Calculated properties

| formula | space group | system | method | remark | result | measured |
|---|---|---|---|---|---|---|
| BiScMoO6(11-24) slab | P-31c | terminated by O over O and BiScMoO2 | r²SCAN | - | tensile surface stress averaged over directions -0.4 N/m | - |
| Na2ZnCl4 | Pnma | (010) surface, ending in half a plane of Na over Cl, from the bulk band edges | r²SCAN | - | ionization potential 7.32 eV | - |
| cesium dinitramide(110) slab | Pca2_1 | terminated by NO over O, a half layer of N4O2 and Cs, from the bulk band edges | r²SCAN | - | ionization potential 7.51 eV | - |
| LiNbO3-type zinc metagermanate | - | oxygen self-interstitial, at the chemical potential limit most favorable to the defect | r²SCAN with HSE06 band edges | - | formation energy with Fermi level in mid gap 4.23 eV | - |
| RbSbS2 | P-1 | Sb on S's site, site 2i at 0.29 0.38 0.62 | r²SCAN+rVV10 with HSE06 band edges | - | zero phonon line (hole capture at charge -1) 1.36 eV; relaxation energy (hole capture at charge -1) 0.47 eV; mean phonon energy (hole capture at charge -1) 21 meV; lower bound on the Huang Rhys factor (hole capture at charge -1) 22.6; classical barrier to nonradiative capture (hole capture at charge -1) 0.43 eV; emission peak if radiative (hole capture at charge -1) 0.89 eV | - |
| Ge3N4 | P31c | Si on N's site, site 6c at 0.0 0.68 0.04 | HSE06 | further charges may be stable | transition level above valence band (+3/+1) 1.15 eV; transition level below conduction band (+3/+1) 2.64 eV; transition level above valence band (+1/0) 2.12 eV; transition level below conduction band (+1/0) 1.68 eV; transition level above valence band (0/-1) 2.21 eV; transition level below conduction band (0/-1) 1.58 eV | - |
| Sr3WN4 | Pmn21 | Sr vacancy, site 2a at 0 0.14 0 | r²SCAN with HSE06 band edges | - | unpaired electrons (charge -1) 1; unpaired electrons (charge -2) 0.00 | - |
| La5Ti2O12(100) slab | C2/m | terminated by 4 O over 2 La and, on the other side, terminated by LaTi2O4 over 4 O | r²SCAN | - | mean surface energy 0.92 J/m²; mean tensile surface stress averaged over directions 0.3 N/m | - |
| tetragonal scheelite bismuth vanadate | - | bismuth self-interstitial | HSE06 | - | transition level above valence band (+3/+2) 2.31 eV; transition level below conduction band (+3/+2) 0.98 eV; transition level above valence band (+2/+1) 3.20 eV; transition level below conduction band (+2/+1) 0.09 eV | - |
| CaIrO3-type magnesium metagermanate | - | antisite magnesium on the germanium sublattice | r²SCAN with HSE06 band edges | further charges may be stable | transition level above valence band (-1/-2) 1.84 eV; transition level below conduction band (-1/-2) 2.89 eV | - |
| ZnSnAsP(011) slab | I2_12_12_1 | terminated by a half layer of As over Zn | r²SCAN | - | outer atoms move out from slab middle (As) -0.21 Å | - |
| AgBiCr2O8 | I-4 | substitutional tin impurity at the bismuth site | HSE06 | By its imaginary polar vibration the perfect crystal would distort at 0 K, and these numbers are for the undistorted form | transition level above valence band (+1/0) 1.74 eV; transition level below conduction band (+1/0) 0.80 eV | - |
| CuP2 | P21/c | (001) surface, ending in CuP over P, from the bulk band edges | r²SCAN | - | electron affinity 4.09 eV | - |
| rutile titanium dioxide | P4_2/mnm | fluorine–vacancy complex (F_O–V_Ti) | HSE06 | sensitive to the host's soft mode; F_O–v_Ti(+2) can rearrange into a lower defect; the host may rearrange around F_O–v_Ti(+2); a lower state of F_O–v_Ti(+2) may be missing; F_O–v_Ti can rearrange into a lower defect; the host may rearrange around v_Ti(0) | binding energy (positive if they attract) (Fermi level at the host's own trapped hole's level) 0.48 eV | - |
| chalcopyrite zinc silicon arsenide(110) slab | I-42d | terminated by ZnSiAs2 over ZnSiAs2, from the bulk band edges | r²SCAN | - | electron affinity 3.76 eV | - |
| La3CuGeSe7 | P63 | F on Se's site, site 6c at 0.1 0.58 0.26, in the growth that favours it most | r²SCAN+rVV10 with HSE06 band edges | - | formation energy with Fermi level in mid gap 1.74 eV | - |
| Ag2HgSnTe2S2 | C2 | substitutional lithium impurity at the mercury site, at the chemical potential limit most favorable to the defect | r²SCAN+rVV10 with HSE06 band edges | - | formation energy with Fermi level at valence band top (charge 0) 0.69 eV; formation energy with Fermi level at valence band top (charge -1) 0.81 eV | - |
| nickel monoboride(001) slab | I4_1/amd | terminated by Ni over B | r²SCAN | - | outer atoms move out from slab middle (Ni) -0.15 Å | - |
| cesium pentaborate(100) slab | P2_1/c | terminated by O over O and BO | r²SCAN | - | surface energy 0.25 J/m² | - |
| ordered SiSe1.5S0.5 | Cm | substitutional fluorine impurity at the selenium site, 2a site (0.12, 0, 0.35), most favorable growth conditions for the defect | r²SCAN+rVV10 with HSE06 band edges | - | formation energy with Fermi level at valence band top (charge +1) 0.67 eV; formation energy with Fermi level at valence band top (charge 0) 1.71 eV; formation energy with Fermi level at valence band top (charge -1) 3.68 eV | - |
| Zr2SeS3 | Pmn21 | (001) surface, ending in 2 S over 2 Zr, from the bulk band edges | HSE06 | - | ionization potential 6.52 eV | ZrS1.5Se0.5 (alloy, P-3m1): ionisation energy 6.74 eV ((001) face, photoemission threshold) |
| TiNb5C4(001) slab | C2/m | terminated by Nb over C and Nb | r²SCAN | - | work function 3.90 eV | - |
| ZrNi4Ag | F-43m | (110) surface, ending in half a plane of Ni over ZrNi2Ag | r²SCAN | - | outer atoms move out from slab middle (Ni) -0.17 Å | - |
| Ba2La3Si7(0001) slab | P-62m | terminated by Ba2Si4 over La3Si3 | r²SCAN | - | work function 2.99 eV | - |
| BaCuSeF(102) slab | P4/nmm | terminated by CuF over Ba | r²SCAN | - | theoretical gap at face 1.50 eV | - |
| ordered GaSb0.25As0.75 | P-43m | substitutional silicon impurity at the gallium site | r²SCAN+rVV10 with HSE06 band edges | - | transition level above valence band (+1/0) 0.82 eV; transition level below conduction band (+1/0) 0.01 eV | - |
| monoclinic HfO2 | P21/c | Zr on Hf's site next to a vacancy of O | HSE06 | shallow levels aren't counted | highest stable charge 2 e; lowest stable charge -2 e | - |
| YOF | Pnma | interstitial H, in the growth that favours it most | r²SCAN with HSE06 band edges | - | formation energy with Fermi level in mid gap 1.65 eV | - |
| Zr9Co7In14(100) slab | Fm-3m | terminated by a half layer of In over Co | r²SCAN | - | outer atoms move out from slab middle (In) -0.12 Å | - |
| HfSiSe | P4/nmm | neutral Si vacancy, Si-rich | r²SCAN | - | defect formation energy 2.16 eV | - |
| Ba4WN4Cl2(100) slab | P2_1/m | terminated by Ba over N | r²SCAN+rVV10 | - | surface energy 0.56 J/m² | - |
| Tl2HfSe3 | P2_1/m | selenium vacancy, 2e Wyckoff site, (x, y, z) = (0.13, 0.25, 0.69) | r²SCAN+rVV10 with HSE06 band edges | further charges may be stable | transition level above valence band (+2/+1) 0.45 eV; transition level below conduction band (+2/+1) 0.57 eV | - |